Formula  Space group  System  observed  Method  Remark  Result
Mg₂GeSiO₆  R3  -  -  r2SCAN meta-GGA  -  K_0 199 GPa
Zn₂SeTe  R3m  [0001] axis strained uniaxially by +1%  -  RPBE  -  volume 29.0 Å³ per atom
NbAlCd₂S₆  R3  (112̄0) biaxial strain, ε_∥ = +1.5%, ε_⊥ = 0  -  DFT (PBE)  -  computed lowest direct band-gap energy E_dir 1.048 eV
ScH2F  P4/mmm  -  -  PET-MAD-S 1.6 (machine-learned potential)  -  formation energy from the elements -1.53 eV/atom
Ti₂PbBaO₆  Cm  -  -  DFT (PBE)  -  volume 13.4 Å³ per atom
Al₁₂Mo₂NbTa  Pmmm  (001) biaxial strain, ε_∥ = +3%, ε_⊥ = 0  -  r2SCAN meta-GGA  -  mean nearest-neighbour distance 2.760 angstrom; minimum first-shell coordination distance d_min of Mo 2.694 angstrom; distance from molybdenum to the furthest atom in its first coordination sphere 2.918 angstrom
Sb₃GaSe₂Te₄  -  atomically thin sheet  -  HSE06@PBE  -  computed lowest direct band-gap energy E_dir 0.940 eV
Ni₂SiAl  P4/mmm  keeping the Ni₂GaAl lattice  -  DFT (PBE)  -  mean nearest-neighbour distance 2.516 angstrom; average nearest-neighbor distance at the 8-coordinate Si site 2.516 angstrom
NdIr3B2  P6/mmm  +2.4% uniaxial strain along [11-20], other dimensions held  -  DFT-LDA  -  net magnetization 0.55 Bohr magnetons per atom
SiGe  Pmma  -  Si0.5Ge0.5 (diamond-type random alloy, Fd-3m): highest zone-centre phonon = 490 cm⁻¹ (film, 300 K, Raman scattering)  DFT (PBE)  without LO-TO splitting  highest-frequency Γ mode without LO–TO splitting 467 1/cm
Zn₃MgO₄  P3m1  (0001) in-plane biaxial strain of -2.4%  Mg0.25Zn0.75O (alloy, wurtzite, P63mc): band gap = 3.8 eV (film, 300 K, optical absorption)  DFT (PBEsol)  -  computed lowest direct band-gap energy E_dir 1.030 eV
In₄AuNi₆Pd  Pmm2  (001) biaxial strain, ε_∥ = +1.6%, ε_⊥ = 0  -  DFT (PBE)  -  DOS within ~0.4 eV of E_F 0.786 states/eV per atom; total energy per atom referenced to zero strain 6.465 meV/atom; mean in-plane stress σ_∥ (positive = tensile) 3.570 GPa
MoSSe  P-6m2  -0.5% uniaxial strain along [11-20]  -  DFT-LDA  doubtful  effective mass of electrons 0.52 m_0
Al₄CdO₇  C2/c  [100] axis strained uniaxially by +2.4%  -  r2SCAN meta-GGA  -  volume 12.3 Å³ per atom
RbCl  Fm3̄m  keeping the KCl lattice  -  PBE+D3(BJ)  doubtful  harmonic mean of the directional hole effective masses 1.382 m_0
Nb₂LiNaO₆  Cmmm  -  -  MACE-MPA-0 (machine-learned potential)  -  formation energy from the elements -2.55 eV/atom
In₄ISe₂S  Cm  at a pressure of 2 GPa  -  SCAN  -  computed band-gap energy 0.00 eV
Gd2SiCrO8  I-4  on the lattice of Gd2SiMoO8  -  DFT (PBEsol)  -  mean nearest-neighbour distance 1.785 angstrom; average nearest-neighbor distance at the 4-coordinate Cr site 1.660 angstrom
Pt₅RuGeSi₅  Pm  -  -  DFT (PBE)  -  average nearest-neighbor distance at the 6-coordinate Ru site 2.464 angstrom
NiCoFe₆  Amm2  -  -  vdW-DF  -  DOS within ~0.2 eV of E_F 0.942 states/eV per atom; spin polarization P close to the Fermi level -39.25 %; largest on-site spin moment 2.534 μ_B
AlGa₆Sb₃As₄  R3m  -  -  SCAN  -  computed band-gap energy 0.00 eV
alpha-PbCsI₃  -  -  -  PBE+D3  -  computed band-gap energy 1.27 eV
SnPb  R3̄m  (101̄0) in-plane biaxial strain of +3%  -  r2SCAN meta-GGA  -  lowest zone-center optical phonon frequency (negative if imaginary) 14.74 1/cm
wurtzite ZnSe  -  -  band gap = 2.8 eV (wurtzite, 0 K, direct)  DFT (PBEsol)  -  computed lowest direct band-gap energy E_dir 1.275 eV
TiSi  Fm3̄m  -  -  DFT (PBE)  -  K_0 115 GPa
GaNi₂Ti₂P  R3m  -  -  r2SCAN meta-GGA  -  G_VRH 89.59 GPa; Young's modulus (Voigt–Reuss–Hill average) 226.6 GPa; elastic tensor component C11 283.9 GPa; elastic tensor component C12 104.7 GPa; elastic tensor component C13 92.33 GPa
Ta3W2Ru5  P2/m  -  -  MACE-MPA-0 (machine-learned potential)  -  volume 15.6 Å³ per atom
NiMoSi  F4̄3m  -  -  revPBE  -  net magnetization 0.57 Bohr magnetons per atom
Ga₄P₂AsSb  Pmm2  -  -  DFT (PBE)  doubtful: the gap is so narrow that the bands may be inverted  effective mass of electrons 0.03 m_0
SnCoLa₂O₆  P4/mmm  at a pressure of 3 GPa  -  vdW-DF-C09  doubtful  largest on-site spin moment 0.512 μ_B
ZnAgYP₂  P3m1  keeping the LaAgZnP₂ lattice  -  PET-MAD-S 1.6 (machine-learned potential)  -  K_0 64 GPa
Al₂PdGe₂  P3̄m1  -  -  DFT (PBEsol)  -  DOS within ~0.2 eV of E_F 0.329 states/eV per atom